First-principles data

Formula	Space group	Case	observed	Functional	Remark	Result
ZnPdNbTi	P4mm, No. 99	(110) slab, 7.9 Å thick film	-	vdW-DF-cx	-	workfunction 3.83 eV
PtTeCl2	-	neutral V_Pt in a sheet, 32-atom supercell	-	r2SCAN	doubtful	conduction band minimum below the vacuum level 5.61 eV
Al2Co3Mn	P4/mmm, No. 123	Ge_Al, 1/8 substitution	-	PBEsol+DMFT	-	max. long-lived d moment (PM state) 3.439 μ_B; largest instantaneous d-shell magnetic moment 3.622 μ_B
Rb2Se5	C2/m	(010) surface, 17.0 Å film	-	PBEsol	-	IP 4.43 eV
rhombohedral barium bismuthate	R-3, No. 148	Mg_Bi (site 1 of 2), 1/6 substitution	-	PBEsol	-	density of states within about 0.4 eV of the Fermi energy 0.085 states/eV per atom
RhAsTe	Pca21	-	-	PBEsol	-	lowest ω_opt(Γ) (< 0 if imaginary) 102.0 cm-1
Al4Pt4NiCoTi2	Cm, No. 8	-	-	r2SCAN+rVV10	doubtful: it includes the strain energy of another functional's geometry	ΔE_mix vs. Amm2 TiCoPt2Al2 and Amm2 TiNiPt2Al2 0.065 meV per atom
skippenite (Bi2Se2Te)	R-3m	As substituting for Bi, 1 in 14	undoped Bi2Se2Te (alloy, R-3m): band gap = 0.25 eV (ARPES at 10-80 K)	HSE06	-	calculated widest gap in the density of states around EF 1.326 eV; calculated E_LUMO − E_HOMO 1.326 eV
Rh3V	P63/mmc, No. 194	-	-	r2SCAN	-	unit-cell parameter a 5.379 angstrom; lattice constant c 4.282 angstrom; crystallographic density Dx 11.13 g/cm³; mean nearest-neighbor separation 2.641 angstrom; closest atom–atom distance 2.641 angstrom
VTi3Ge4Si4	C2, No. 5	neutral v_Ge (next to 3 Ge, 2 Si, 2 Ti and 3 V), 36-atom supercell	-	LDA	-	density of states within about 0.4 eV of the Fermi energy 0.450 states/eV per atom
HfO2 (hafnium oxide)	Pmn21, No. 31	-	HfO2 (monoclinic, P21/c): formation enthalpy = -1117.6 kJ/mol (298 K, combustion calorimetry)	HSE06	-	E_f -3.71 eV/atom
Fe4IrAl5	-	(110) film, about 8 Å thick, with Ga for the outermost Al	-	PBEsol	-	density of states within about 0.2 eV of the Fermi energy 0.807 states/eV per atom; spin polarization near EF -50.67 %; maximum atom-resolved spin moment 2.088 μ_B
Al2Pd5U	Fmmm, No. 69	neutral V_Al, 32-atom supercell	-	PBEsol	-	density of states within about 0.4 eV of the Fermi energy 1.061 states/eV per atom; spin polarization near EF 72.65 %; total magnetic moment per cell 7.821 μ_B; maximum atom-resolved spin moment 1.791 μ_B
ZnNiCe	P-62m, No. 189	(10-10) slab, 5.9 Å thick film	-	PBEsol	-	workfunction 2.81 eV
ordered Ba0.5Sr0.5Te	P4/mmm, No. 123	(110) slab, 10.2 Å thick film	-	rev-vdW-DF2	-	calculated electronic band gap 1.73 eV
MgGaAs	C2	(100) surface, 14.8 Å film	-	HSE06	-	IP 4.64 eV